DFT results

Crystal, Symmetry, Case, experiment, Functional, Remark, Result
CaCu5-type LaCu5, "P6/mmm, #191", -, -, PBEsol, -, density of states within about 0.2 eV of the Fermi level 0.655 states/eV per atom
tetragonal Sc2TaVO8, "I-4, #82", biaxially strained by +1.5% in the (001) plane, -, r2SCAN+rVV10, -, volume 10.8 Å³ per atom
cubic K4SnS4, "P-43m, #215", -, -, PBEsol, doubtful, hole mass (harmonic mean over directions) 5.834 m_e
monoclinic TaMo5N6, "C2/m, #12", pressurized to 2 GPa, -, PBEsol, -, volume 9.9 Å³ per atom
K2CoTiO4, Pmm2, -, -, PBEsol, -, formation energy -1.80 eV per atom
orthorhombic Ga4NAs2Sb, "Pmm2, #25", -, -, PET-OMat-S (machine-learned potential), -, formation energy -0.15 eV per atom
rhombohedral ordered Sn0.25Ge0.75Te, "R-3m, #166", biaxially strained by +0.8% in the (10-10) plane, -, PBEsol, -, lattice constant a 4.229 Å; lattice constant c 42.03 Å; density 6.441 g/cm³; mean distance to the nearest neighbour 2.986 Å; shortest distance from Ge to its first shell of neighbours 2.965 Å; longest distance from Ge to its first shell of neighbours 2.979 Å
Pb2ZrHfO6, Pmm2, +1.6% uniaxial strain along [001], -, CHGNet 0.3.0 (machine-learned potential), -, volume 15.0 Å³ per atom
hexagonal cadmium telluride, -, -, CdTe (F-43m): volume 34.01 Å³/atom (diffraction), PBE, -, volume 36.3 Å³ per atom
monoclinic W3Ta, "P2/m, #10", -, -, PBE, -, density of states within about 0.2 eV of the Fermi level 0.358 states/eV per atom; mean Fermi velocity 7.437 10⁵ m/s
monoclinic LiAgFeTe2, "C2/m, #12", -, -, PET-OMat-S (machine-learned potential), not the ground state; without LO-TO splitting, highest zone-center phonon 351 cm⁻¹
BaCaZr2O6, P4/mmm, -, -, MACE-MPA-0 (machine-learned potential), -, formation energy -3.30 eV per atom